- Ti₃HfCP₃ (space group R3m): PET-MAD-S 1.6 (machine-learned potential) lowest optical phonon at the zone centre (negative if imaginary) 104.5 cm⁻¹
- zinc-blende GaSb (space group F-43m): PBE (remark: without LO-TO splitting) top optical phonon 213 cm⁻¹ [expt.: highest zone-centre phonon 226 cm⁻¹ (by Raman scattering, on a bulk sample)]
- MgZn4O5 (space group P63mc): PBEsol volume 11.9 Å³ per atom
- KBBF (KBe₂BO₃F₂), -1.5% biaxial strain in the (0001) plane: PET-MAD-S 1.6 (machine-learned potential) volume 11.6 Å³ per atom [expt.: unstrained KBe2BO3F2 (R32): volume 11.78 Å³/atom (diffraction)]
- ScNbGe₂ (space group Pmn2₁), +1.5% biaxial strain in the (100) plane: PBEsol computed band gap 0.00 eV
- Cr2Cl3I3 (space group Amm2): rev-vdW-DF2 energy of formation -0.94 eV per atom
- magnesium metatitanate (space group C2/m): r2SCAN shortest distance from Ti to another atom 1.762 Å
- ScGaO₃ (space group R32): r2SCAN volume 10.8 Å³ per atom